Simulation summary

Formula & Space group & System & Method & Remark & Result & observed \\
\hline
AgLi2SbO4 & P-6m2 & - & PET-MAD-S 1.6 (machine-learned potential) & - & elastic constant C11 19.48 GPa; elastic constant C12 251.5 GPa; elastic constant C13 35.34 GPa; elastic constant C33 60.75 GPa; elastic constant C44 5.97 GPa & - \\
PtNi & Pm-3m & - & PET-OMat-S (machine-learned potential) & doubtful: the cell is unstable against strain in DFT & elastic constant C11 157.0 GPa; elastic constant C12 238.7 GPa; elastic constant C44 138.8 GPa & - \\
AgGaC & F-43m & - & PET-OMAD-S (machine-learned potential) & - & elastic constant C11 179.5 GPa; elastic constant C12 101.2 GPa; elastic constant C44 -615.5 GPa & - \\
GaAgK2H6 & Fm-3m & - & MACE-MPA-0 (machine-learned potential) & - & elastic constant C11 37.05 GPa; elastic constant C12 43.98 GPa; elastic constant C44 25.94 GPa & - \\
RuLaKO4 & I4mm & - & DFT-PBEsol & doubtful: the cell is unstable against strain in DFT & elastic constant C11 177.6 GPa; elastic constant C12 213.1 GPa; elastic constant C13 84.39 GPa; elastic constant C33 309.0 GPa; elastic constant C44 48.72 GPa & - \\
Ru & Im-3m & - & PET-OMat-S (machine-learned potential) & doubtful: the cell is unstable against strain in DFT & elastic constant C11 -22.91 GPa; elastic constant C12 362.9 GPa; elastic constant C44 141.4 GPa & - \\
Sn2Au3Pd3 & R3m & - & PET-OMat-S (machine-learned potential) & - & elastic constant C11 154.3 GPa; elastic constant C12 108.3 GPa; elastic constant C13 91.26 GPa; elastic constant C33 120.7 GPa; elastic constant C44 12.15 GPa & - \\
LiPt4PBi2 & P4/mmm & - & MACE-MPA-0 (machine-learned potential) & - & elastic constant C11 88.47 GPa; elastic constant C12 48.84 GPa; elastic constant C13 24.02 GPa; elastic constant C33 73.01 GPa; elastic constant C44 -5.97 GPa & - \\
CdPd2 & P6_3/mmc & - & PET-MAD-S 1.6 (machine-learned potential) & - & elastic constant C11 159.9 GPa; elastic constant C12 113.5 GPa; elastic constant C13 92.37 GPa; elastic constant C33 180.7 GPa; elastic constant C44 -38.55 GPa & - \\
YScO3 & P3m1 & on the lattice of LaScO3 & DFT-PBEsol & - & elastic constant C11 169.8 GPa; elastic constant C12 71.91 GPa; elastic constant C13 39.82 GPa; elastic constant C33 70.82 GPa; elastic constant C44 39.60 GPa & - \\
CuGaKAs2 & P-4m2 & - & PET-OMAD-S (machine-learned potential) & - & elastic constant C11 66.00 GPa; elastic constant C12 23.55 GPa; elastic constant C13 19.41 GPa; elastic constant C33 72.42 GPa; elastic constant C44 -23.86 GPa & - \\
AlBiLa2O6 & P4/mmm & - & MACE-MPA-0 (machine-learned potential) & - & elastic constant C11 249.8 GPa; elastic constant C12 154.5 GPa; elastic constant C13 74.66 GPa; elastic constant C33 278.9 GPa; elastic constant C44 -31.77 GPa & - \\
δ-VN & - & - & DFT-PBE & doubtful & elastic constant C11 612.5 GPa; isotropic Poisson ratio (VRH) 0.282; polycrystalline longitudinal sound velocity 9.277 km/s & VN (Fm-3m): C11 = 533 GPa (film, line-focus acoustic microscopy), Poisson's ratio = 0.256 (film, VRH average of measured elastic constants) \\
AgNiAu2 & F-43m & - & DFT-PBEsol & doubtful: the cell is unstable against strain in DFT & elastic constant C11 163.0 GPa; elastic constant C12 180.5 GPa; elastic constant C44 73.83 GPa & - \\
TaAu & P4/mmm & on the lattice of AuCu & CHGNet 0.3.0 (machine-learned potential) & - & elastic constant C11 461.3 GPa; elastic constant C12 373.2 GPa; elastic constant C13 420.9 GPa; elastic constant C33 417.0 GPa; elastic constant C44 180.4 GPa & - \\
BiLiBr6 & R-3 & - & DFT-PBEsol & - & elastic constant C11 19.29 GPa; elastic constant C12 12.12 GPa; elastic constant C13 13.05 GPa; elastic constant C33 24.89 GPa; elastic constant C44 1.26 GPa & - \\
VSiCSn & P3m1 & - & SevenNet-l3i5 (machine-learned potential) & - & elastic constant C11 179.5 GPa; elastic constant C12 121.1 GPa; elastic constant C13 123.9 GPa; elastic constant C33 292.5 GPa; elastic constant C44 -66.06 GPa & - \\
fluorite-type Al2Pt & - & - & EAM (force field) & - & elastic constant C11 132.5 GPa; elastic constant C12 112.3 GPa; elastic constant C44 -21.98 GPa & - \\
AgRb5Te3 & P-62m & - & DFT-PBEsol & - & elastic constant C11 20.59 GPa; elastic constant C12 16.92 GPa; elastic constant C13 0.17 GPa; elastic constant C33 17.29 GPa; elastic constant C44 -2.55 GPa & - \\
VLi3Te4 & Pm-3m & - & PET-OMat-S (machine-learned potential) & - & elastic constant C11 96.14 GPa; elastic constant C12 -0.46 GPa; elastic constant C44 0.07 GPa & - \\
InBN2 & P3m1 & - & PET-OMat-S (machine-learned potential) & doubtful: the cell is unstable against strain in DFT & elastic constant C11 -87.32 GPa; elastic constant C12 412.1 GPa; elastic constant C13 101.5 GPa; elastic constant C33 491.1 GPa; elastic constant C44 43.48 GPa & - \\
Li2PbPBi & P4mm & - & PET-MAD-S 1.6 (machine-learned potential) & - & elastic constant C11 65.88 GPa; elastic constant C12 16.80 GPa; elastic constant C13 21.59 GPa; elastic constant C33 48.71 GPa; elastic constant C44 -2.85 GPa & - \\
Fe2CuAuAs2 & P-4m2 & - & PET-OMat-S (machine-learned potential) & - & elastic constant C11 12.18 GPa; elastic constant C12 229.0 GPa; elastic constant C13 88.77 GPa; elastic constant C33 176.3 GPa; elastic constant C44 20.57 GPa & - \\
Sn2PdCu2Ag3 & R3m & - & MACE-MPA-0 (machine-learned potential) & - & elastic constant C11 128.9 GPa; elastic constant C12 84.00 GPa; elastic constant C13 68.67 GPa; elastic constant C33 139.2 GPa; elastic constant C44 6.55 GPa & - \\